Calculated properties

Task: estimate the mBJ result for chalcopyrite-type CuPN2.
Answer: theoretical excess of the least direct gap over the band gap in mBJ 0.21 eV

Task: estimate the RPBE result for Cs2Si2S5 (space group I-42m) (compare: structure).
Answer: volume in RPBE 37.22 Å³ per atom and formation energy in RPBE -0.994 eV per atom

Q: What does r²SCAN give for Nb5Al4C8 (space group R-3m)?
A: The bulk modulus is 244 GPa.

Task: estimate the r²SCAN+U result for LiNi2O4 (space group P4122).
Answer: volume 9.2 Å³ per atom

Q: What does r²SCAN+U give for Ra3Ni3O8 (space group P-3m1)?
A: The density is 7.53 g/cm³ and the states at Fermi level is 0.41 per eV per atom.

Q: What does r²SCAN+rVV10 give for CrI2 (space group P-31m)?
A: The volume is 31.0 Å³ per atom.
Experimentally, CrI2 (Cmc21) has a volume of 33.43 Å³/atom (diffraction).

Task: estimate the r²SCAN+U result for Ba3SrFeO5 (space group Cmcm).
Answer: formation energy -2.59 eV per atom

Task: estimate the r²SCAN result for orthorhombic Ba2In2O5.
Answer: shear modulus 42 GPa and Young's modulus 111 GPa

Task: estimate the GGA-PBEsol result for AgAsO3 (space group P-1).
Answer: density 6.34 g/cm³

Task: estimate the r²SCAN linear response, Monte Carlo result for Sr2NbHO3 (space group Immm).
Answer: Néel temperature by linear response 352 K

Task: estimate the r²SCAN result for WMoC (space group Pna21).
Answer: shear modulus 167 GPa and Young's modulus 429 GPa

Q: What does HSE give for ZrGeO4 (space group I41/a)?
A: The theoretical least direct gap is 5.98 eV, the density is 6.07 g/cm³ and the energy above competing phases is -15 meV/atom.

Task: estimate the r²SCAN result for BaHgIn3 (space group I4mm).
Answer: volume 29.5 Å³ per atom

Q: What does r²SCAN+U+rVV10 give for Fe3O2(PO4)(OH) (space group P1)?
A: The largest atomic moment is 3.84 μB, the magnetisation is 0.00 T and the lead of parallel spins over the best other order is -145 meV per magnetic atom.

Task: estimate the HSE result for BaSn2As2 (space group P-3m1).
Answer: formation energy -0.55 eV per atom

Q: What does r²SCAN+U give for Sr2FeO3Cl (space group I4mm)?
A: The formation energy is -2.59 eV per atom.

Task: estimate the r²SCAN result for RbBaPt4 (space group Cmmm).
Answer: magnetic moment 0.00 μB per atom

Q: What does r²SCAN+U+rVV10 give for VO (space group Pmmn)?
A: The largest atomic moment is 2.15 μB, the magnetisation is 0.00 T and the lead of parallel spins over the best other order is -347.4 meV per magnetic atom.

Task: estimate the r²SCAN result for Lu3Ni6Si2 (space group Im-3m).
Answer: magnetic moment 0.00 μB per atom

Q: What does r²SCAN give for CsIrS2 (space group R-3m)?
A: The density is 7.17 g/cm³ and the energy above competing phases is 6 meV/atom.

Q: What does r²SCAN give for Cs2Pd3TlS2 (space group P-3m1)?
A: The formation energy is -0.65 eV per atom.

Q: What does r²SCAN+U give for MnWO3F3 (space group P1)?
A: The volume is 13.0 Å³ per atom.

Task: estimate the HSE06 with spin-orbit coupling result for LiBaSb (space group P-62m).
Answer: excess of the least direct gap over the band gap by HSE06 with spin-orbit coupling 0.00 eV and narrowing of HSE06's band gap by spin-orbit coupling 0.12 eV

Task: estimate the r²SCAN result for crednerite CuMnO2.
Answer: volume 11.4 Å³ per atom
Measurements on it find a volume of 11.38 Å³/atom (diffraction).

Q: What does r²SCAN give for Cu3O4 (space group Fm-3m)?
A: The density is 4.83 g/cm³, the energy above competing phases is 179 meV/atom, the cohesive energy is 3.78 eV/atom and the states at Fermi level is 0.30 per eV per atom.

Task: estimate the r²SCAN+U result for NaLiFeO3 (space group Fdd2).
Answer: volume 9.7 Å³ per atom

Q: What does HSE give for K2Al2As2O7 (space group P-3m1)?
A: The theoretical band gap is 5.63 eV.

Task: estimate the GGA-PBE result for NdTeI (space group R-3m) (remark: 4f levels left out).
Answer: theoretical band gap 2.01 eV

Task: estimate the r²SCAN+U result for Sr2FeSbO6 (space group P21/m).
Answer: magnetic moment 0.00 μB per atom

Q: What does r²SCAN+rVV10 give for LiSiBO4 (space group I-4)?
A: The formation energy is -2.81 eV per atom.

Task: estimate the HSE result for NdCuS2 (space group P21/c) (remark: 4f levels left out).
Answer: theoretical band gap 2.07 eV

Q: What does r²SCAN give for Hf7Ge3O20 (space group C2)?
A: The magnetic moment is 0.00 μB per atom.